GAM gives Nb2Co2GaAs (space group I-42d) a calculated band gap of 0.63 eV. TM predicts that a Ga-on-Mo substitution (GaMo) in Cr3Si-type SnMo$_3$ (1-in-24 replacement) has an average DOS within approximately ±0.4 eV of the Fermi level of 0.594 states/eV per atom. r²SCAN predicts that Ca4GeTe2S3 (space group C2) has an orientationally averaged effective hole mass (harmonic average) of 0.626 m_0, a median of the optical transition energies of 4.986 eV and an excess enthalpy over a mechanical mixture of I4 Ca$_4$GeS$_5$ and I4 Ca$_4$GeTe$_5$ of 65.00 meV/atom. HSE predicts that titanium nickel antimonide (Ti$_2$Ni$_9$Sb) (space group P4/mmm) has an average DOS within approximately ±0.4 eV of the Fermi level of 0.288 states/eV per atom. MS-PBEl gives the (100) surface plane of barium iridium arsenide (BaIr$_2$As$_2$) (space group I4/mmm) (4.0 Å thick film) an average DOS within approximately ±0.2 eV of the Fermi level of 0.932 states/eV per atom. r²SCAN gives a neutral vacant Co site (VCo) in sodium gold cobalt oxide (Na$_2$AuCoO$_4$) (space group Amm2) (supercell of 32 atoms) (remark: not the ground state) an average outward breathing displacement of the defect's nearest neighbours of 0.351 Å and a maximum change in position of a host atom of 0.381 Å. vdW-DF-cx predicts that the (001) surface plane of Ti-W compound Ti$_3$W (space group Cmcm) (6.6 Å thick film) has a vacuum work function of 4.56 eV. r²SCAN predicts that a neutral vacant Sn site (VSn) in Sr-Mn-Sn compound SrMnSn (space group P4/nmm) (supercell of 24 atoms) has an average outward breathing displacement of the defect's nearest neighbours of -0.297 Å and a maximum change in position of a host atom of 0.321 Å. PET-OMat-S (machine-learned potential) gives a Fe-on-Pt substitution (FePt) (next to 5 Se and 1 Te) in ordered TiPtSe$_{3.5}$Te$_{0.5}$ (space group Pm) (1-in-4 replacement) (remark: doubtful: it includes the strain energy of another functional's geometry) a substitution energy E$_{sub}$ of 0.64 eV. r²SCAN gives a neutral Cu vacancy in Ni2CuAl2 (space group R3m) (35-atom cell) an average DOS within approximately ±0.4 eV of the Fermi level of 0.549 states/eV per atom. optPBE-vdW gives ordered Cd$_{0.8}$Zn$_{0.2}$Se$_{0.2}$Te$_{0.8}$ (space group I-4m2) an electron effective mass m* of 0.05 m_0. HSE predicts that the (110) surface plane of radium lutetium molybdenum oxide (Ra$_2$LuMoO$_6$) (space group Fm-3m) (11.8 Å thick film) (remark: doubtful: it includes the strain energy of another functional's geometry) has a specific surface energy of 1.14 J/m². GGA-PBEsol gives In7P2As2Sb3 (space group P1) a calculated highest occupied to lowest unoccupied eigenvalue gap of 0.000 eV. HSE gives tilasite (MgCaAsO$_4$F) a lattice parameter a of 6.723 Å, a lattice parameter b of 8.949 Å, a length of lattice vector c of 7.119 Å and an interaxial angle β in the conventional cell of 113.5 deg. In experiments on it, a = 6.691, b = 8.958, c = 7.577 Å (powder X-ray diffraction, on the paper's own axes). HSE predicts that a Sc-on-Zr substitution (ScZr) in zirconium platinum antimonide (ZrPt$_5$Sb) (space group P4/mmm) (1-in-4 replacement) has a substitution energy E$_{sub}$ of -0.46 eV. HSE gives hafnium gold zinc nitride (Hf$_4$AuZnN$_2$) (space group P-6m2) a calculated band gap of 0.00 eV.